DFT (PBEsol) run on titanium(IV) oxide (TiO2) (P42/nmc) finished: volume = 9.7 Å³/atom [expt.: TiO2 (P42/mnm): volume = 10.41 Å³/atom (diffraction)]
PBE+D3(BJ) run on MgCl2 (Cmcm) finished: volume = 25.5 Å³/atom [expt.: MgCl2 (P-3m1): volume = 22.68 Å³/atom (diffraction)]
PET-OMAD-S (machine-learned potential) run on LiZrPt2 (Fm-3m), 6 GPa finished: volume = 15.3 Å³/atom
DFT (PBE) run on NiAs-type MoN (P63/mmc), +2.25% biaxial strain in the (0001) plane finished: volume = 10.4 Å³/atom [expt.: unstrained MoN (P63mc): volume = 10.01 Å³/atom (diffraction)]